{"formula": "cubic BaSnO3", "xc": "r2SCAN", "electronic permittivity behind the polarons": 4.35, "static permittivity behind the polarons": 18.3, "mean energy of the longitudinal polar phonons [meV]": 58}
{"formula": "MgHg2Te3", "sg": "Cc", "xc": "HSE06", "calculated least direct gap [eV]": 1.05, "calculated band gap with spin-orbit coupling [eV]": 0.77}
{"formula": "Ti2NiAl3", "sg": "P4/mmm", "xc": "r2SCAN", "density [g/cm³]": 4.47, "energy above competing phases [meV/atom]": 9, "cohesive energy [eV/atom]": 4.67, "states at Fermi level [per eV per atom]": 0.47}
{"formula": "Ag2Al2SeS3", "sg": "C2", "xc": "r2SCAN", "Fröhlich coupling α of the electrons": 0.51, "binding of the electrons' large polaron [meV]": 20.6, "mass of the electrons' large polaron [mₑ]": 0.246, "electronic permittivity behind the polarons": 5.47, "static permittivity behind the polarons": 7.9, "mean energy of the longitudinal polar phonons [meV]": 40}
{"formula": "KAu2Bi4", "sg": "P4_2/mnm", "case": "(100) face, slab: large", "xc": "RPBE", "remark": "relaxed again to a volume 9% larger than its try's", "adsorption energy of OH by RPBE [eV]": -0.04, "adsorption energy of OOH by RPBE [eV]": 3.18, "adsorption energy of OH less that of OOH by RPBE [eV]": -3.218}
{"formula": "La3Ni2O7", "sg": "Cmcm", "xc": "r2SCAN", "magnetic moment [μB per atom]": 0.00}
{"formula": "CsCu2VSe4", "sg": "Ama2", "xc": "r2SCANh", "formation energy [eV per atom]": -0.90}
{"formula": "Au3InBi2", "sg": "Cmcm", "xc": "r2SCAN+rVV10", "shear modulus [GPa]": 20, "Young's modulus [GPa]": 56}
{"formula": "Y3Ge6N11", "sg": "P4bm", "xc": "HSE06", "volume [Å³ per atom]": 13.5}
{"formula": "Mg2VO3", "sg": "P-3m1", "case": "start: r²SCAN", "xc": "spin-polarised G0W0@r2SCAN", "margin from the conduction edge up to the lowest empty d level by G0W0 from r2SCAN [eV]": 0.88}
{"formula": "NiSi64", "sg": "R-3m", "case": "interstitial Cu", "xc": "r2SCAN", "volume that one added Cu atom takes up [Å³]": 6.5, "change of the cell's net moment with one Cu atom added [μB]": 0.00}
{"formula": "Cu4Ag3", "sg": "I4/mmm", "xc": "r2SCAN", "shear modulus [GPa]": 33, "Young's modulus [GPa]": 92}
{"formula": "Fe3Ir8", "sg": "C2/m", "xc": "r2SCAN", "formation energy [eV per atom]": -0.10}
{"formula": "AsIO5", "sg": "Cc", "case": "N_O center", "xc": "r2SCAN, against HSE06's band edges", "defect's donor level, below the conduction-band bottom [eV]": 2.04, "defect's deepest level, from the nearer band edge [eV]": 1.92, "dopant acceptor level above the valence-band top [eV]": 1.92}
{"formula": "Ba17Cr12SnS36", "sg": "P1", "xc": "HSE06", "remark": "the magnetic order is undecided", "magnetic moment [μB per atom]": 0.09}
{"formula": "KAuI4", "sg": "P2_1/c", "xc": "r2SCAN+rVV10", "volume [Å³ per atom]": 38.5, "observed": "volume 38.89 Å³/atom (diffraction)"}
{"formula": "murdochite-type Ni6MnO8", "xc": "r2SCAN+U", "shear modulus [GPa]": 96, "Young's modulus [GPa]": 245}
{"formula": "Ag2Ga2SeS3", "sg": "C2", "xc": "r2SCAN", "volume [Å³ per atom]": 22.3}
{"formula": "Ca3Pt2Zn", "sg": "Pnma", "xc": "r2SCAN", "bulk modulus [GPa]": 51}
{"formula": "TiGa31Sb24As8", "sg": "P1", "xc": "r2SCAN+rVV10", "remark": "the magnetic order is undecided", "largest atomic moment [μB]": 0.81, "magnetisation [T]": 0.01, "lead of parallel spins over the best other order [meV per magnetic atom]": 0.0}
{"formula": "h-BN", "sg": "P63/mmc", "xc": "the study of doping limits (r2SCAN+rVV10, against HSE06's band edges)", "n-type doping limit below the conduction-band bottom [eV]": -0.20, "p-type doping limit above the valence-band top [eV]": -0.69}
{"formula": "Cr3B2", "sg": "P4/mbm", "xc": "r2SCAN", "shear modulus [GPa]": 213, "Young's modulus [GPa]": 496}
{"formula": "Al35SiAs36", "sg": "P-3m1", "xc": "r2SCAN", "formation energy [eV per atom]": -0.29}
{"formula": "HfCuGe", "sg": "Pnma", "xc": "r2SCAN", "mean energy of a set of vacancies [eV]": 1.54}
{"formula": "Ba16SbP7O24N8", "sg": "Cm", "xc": "r2SCANh", "calculated band gap [eV]": 4.16}
{"formula": "USbTe", "sg": "P4/nmm", "xc": "r2SCAN+rVV10", "bulk modulus [GPa]": 66}
{"formula": "HoPdSn", "sg": "Pnma", "case": "(201) surface", "xc": "r2SCAN", "work function [eV]": 3.69}
{"formula": "ZnV3O7", "sg": "Pnma", "case": "ion: Zn, by: vacancy, directions: 1", "xc": "a search for hops corrected in HSE06 (with a learned potential, which alone relaxed some or all structures)", "migration barrier for Zn by vacancies along the easiest path, by HSE06 [eV]": 1.88}
{"formula": "BiAl31N32", "sg": "P-43m", "case": "(110) face", "xc": "r2SCAN", "surface energy [J/m²]": 2.09}
{"formula": "BaSrZnWO6", "sg": "I-4", "case": "spin polarisation off", "xc": "HSE06", "calculated least direct gap [eV]": 4.68, "density [g/cm³]": 7.30, "observed": "BaSrZnWO6 (Fm-3m): band gap 3.5 eV (powder, 295 K, diffuse reflectance)"}
{"formula": "cubic double perovskite Ba2YBiO6", "xc": "HSE06", "complexity factor of the electrons in HSE06": 2.5, "electron mass in HSE06, in the lightest direction [mₑ]": 0.48, "electron mass in HSE06, in the heaviest direction [mₑ]": 0.48, "least vertical distance from the electrons' band to the next, near its edge, in HSE06 [eV]": 2.34, "assured complexity factor of the electrons in HSE06": 1, "assured density-of-states mass of the electrons in HSE06 [mₑ]": 0.44}
{"formula": "Lu5Ga3", "sg": "P63/mcm", "xc": "r2SCAN+rVV10", "density [g/cm³]": 9.58, "energy above competing phases [meV/atom]": 26, "cohesive energy [eV/atom]": 4.56, "states at Fermi level [per eV per atom]": 1.10}